First-principles data

1. hexagonal close-packed palladium: r2SCAN meta-GGA volume 15.0 Å³/atom; vs experiment: Pd (Fm-3m): volume 14.71 Å³/atom (diffraction)
2. chalcopyrite copper indium diselenide: DFT-LDA volume 23.3 Å³/atom; vs experiment: volume 24.26 Å³/atom (diffraction)
3. monoclinic HfZrS<sub>3</sub>Te (space group Cm), biaxially strained by +1.5% in the (100) plane: HSE06+D3(BJ) volume 24.1 Å³/atom
4. tetragonal MoNi<sub>3</sub>Zn<sub>2</sub> (space group P4/mmm): AM05 volume 11.9 Å³/atom
5. tetragonal Ag<sub>2</sub>CuSi (space group P4/mmm): vdW-DF3-opt1 volume 15.2 Å³/atom
6. monoclinic C<sub>2</sub>HgN<sub>2</sub>S<sub>2</sub> (space group C2/m): r²SCAN+D3(BJ) volume 19.4 Å³/atom; vs experiment: volume 20.12 Å³/atom (diffraction)
7. MgCdHgSe3 (space group P-4m2): DFT (PBEsol) volume 27.7 Å³/atom
8. tetragonal V<sub>2</sub>Mn (space group I4/mmm): r2SCAN meta-GGA volume 12.1 Å³/atom
9. monoclinic Mg<sub>2</sub>LaGdSc<sub>4</sub>Pt<sub>4</sub> (space group C2/m): r2SCAN meta-GGA volume 21.3 Å³/atom
10. rhombohedral ThOsH<sub>6</sub> (space group R-3m), biaxially strained by +1% in the (10-10) plane: r²SCAN+rVV10 volume 8.7 Å³/atom
11. orthorhombic Y<sub>2</sub>Fe<sub>2</sub>BC (space group Imma): HSE06 hybrid DFT volume 15.8 Å³/atom
12. hexagonal MgZnSSe (space group P6<sub>3</sub>mc): DFT-LDA volume 21.7 Å³/atom
13. monoclinic AlGa<sub>3</sub>P<sub>2</sub>Sb<sub>2</sub> (space group Pm): r2SCAN meta-GGA volume 24.4 Å³/atom
14. monoclinic PbMnBr<sub>2</sub>I<sub>2</sub> (space group C2/m): LDA+U volume 32.3 Å³/atom
15. monoclinic Sn<sub>2</sub>Si<sub>5</sub>Ge (space group Pm): GFN1-xTB (tight binding) volume 24.6 Å³/atom
16. cubic SrCaAuSb (space group F-43m): HSE06 hybrid DFT volume 28.7 Å³/atom
17. tetragonal Mg<sub>6</sub>AuZn (space group I4/mmm): DFT (PBEsol) volume 19.9 Å³/atom
18. cubic KPF<sub>6</sub> (potassium hexafluorophosphate) (space group Fm-3m): DFT-LDA volume 17.3 Å³/atom; vs experiment: KPF6 (Pa-3): volume 14.32 Å³/atom (diffraction)
19. CsRbGeCl4 (space group I4mm), -1% uniaxial strain along [110]: PET-MAD-S 1.6 (machine-learned potential) volume 32.9 Å³/atom
20. tetragonal BeZn<sub>3</sub>Te<sub>4</sub> (space group P-4m2), biaxially strained by +1.2% in the (100) plane: r2SCAN meta-GGA volume 27.5 Å³/atom
21. Si5C3Ge2 (space group I-4m2), -0.8% biaxial strain in the (001) plane: DFT (PBEsol) volume 13.7 Å³/atom
22. Li2BiAsO6 (space group C2): DFT (PBEsol) volume 11.4 Å³/atom
23. orthorhombic W<sub>2</sub>IrPt (space group Cmmm): vdW-DF-cx volume 14.9 Å³/atom
24. MgZnSn2As4 (space group I-4), +1% biaxial strain in the (100) plane: r2SCAN meta-GGA volume 26.7 Å³/atom
25. SrCaCd2Sn2 (space group P3m1): PET-OMAD-S (machine-learned potential) volume 26.7 Å³/atom
26. monoclinic Ga<sub>2</sub>AlP<sub>2</sub>Sb (space group Cm): r2SCAN meta-GGA volume 22.9 Å³/atom
27. BiP3S2Te4 (space group R3m): DFT-LDA volume 23.6 Å³/atom
28. orthorhombic In<sub>3</sub>NP<sub>2</sub> (space group Imm2): DFT (PBEsol) volume 21.6 Å³/atom
29. orthorhombic NaLi<sub>5</sub>Br<sub>2</sub>I<sub>4</sub> (space group Cmmm): DFT (PBEsol) volume 25.0 Å³/atom
30. monoclinic SnSiO<sub>4</sub> (space group P2/c): DFT (PBEsol) volume 9.7 Å³/atom
31. ZrSn3Se8 (space group P2/m): r²SCAN+rVV10 volume 26.4 Å³/atom
32. rocksalt lead selenide, biaxially strained by +2.4% in the (110) plane: DFT-LDA volume 28.4 Å³/atom; vs experiment: unstrained PbSe (Fm-3m): volume 28.67 Å³/atom (298 K, diffraction)